Calculated properties

* Zr2VIn (space group P4/mmm, no. 123): PET-OMat-S (machine-learned potential) (remark: without LO-TO splitting) top optical phonon 195 cm-1
* Sr2Ru4Si3Ge (space group Amm2, no. 38), at 7.5 GPa: PBEsol (remark: without LO-TO splitting) top optical phonon 423 cm-1
* RbK2TlBr4 (space group P2/m, no. 10): SevenNet-l3i5 (machine-learned potential) (remark: without LO-TO splitting) top optical phonon 108 cm-1
* MnPd2PtO6 (space group Cmmm, no. 65), (001) biaxial strain, ε_∥ = +1.5%, ε_⊥ = 0: MACE-MPA-0 (machine-learned potential) (remark: without LO-TO splitting) top optical phonon 595 cm-1
* B4P2NSb (space group P-4m2, no. 115): GFN1-xTB (tight binding) (remark: without LO-TO splitting) top optical phonon 852 cm-1
* Ga5N4As (space group R3m, no. 160): r²SCAN (remark: without LO-TO splitting) top optical phonon 666 cm-1
* NiInSn (space group I4/mmm): r²SCAN (remark: without LO-TO splitting) top optical phonon 188 cm-1
* CsPbInCl6 (space group P312, no. 149), [11-20] axis strained uniaxially by -0.8%: PBEsol (remark: without LO-TO splitting) top optical phonon 256 cm-1
* Hf2Nb2Ga (space group I4/mmm, no. 139): PET-OMat-S (machine-learned potential) (remark: without LO-TO splitting) top optical phonon 217 cm-1
* Ba2Sc2P2N (space group I4/mmm, no. 139): r²SCAN (remark: doubtful: it relaxed to a cell whose proportions differ from the given one's by over 8%; without LO-TO splitting) top optical phonon 449 cm-1
* ZnCd3Se2Te2 (space group Amm2, no. 38): PBEsol (remark: without LO-TO splitting) top optical phonon 180 cm-1
* BaSbO3 (space group R-3), -2.25% biaxial strain in the (11-20) plane: HISS+SOC (remark: without LO-TO splitting) top optical phonon 716 cm-1; vs measured: unstrained BaSbO3 (breathing-distorted cubic perovskite, Fm-3m): highest zone-centre phonon = 672 cm⁻¹ (powder, Raman scattering)